First-principles data

formula & symmetry & case & experiment & theory & remark & highest phonon wavenumber at q = 0 (without LO–TO splitting) [cm⁻¹] \\
\hline
ordered Mg$_{0.5}$Zn$_{0.5}$Se & P6$_3$mc, #186 & biaxially strained by +3.6% in the (0001) plane & - & PET-OMat-S+D3(BJ) (machine-learned potential) & without LO-TO splitting & 311 \\
galena (PbS) & - & - & highest zone-centre phonon = 65 cm⁻¹ (at 300 K) & rev-vdW-DF2 & without LO-TO splitting & 61 \\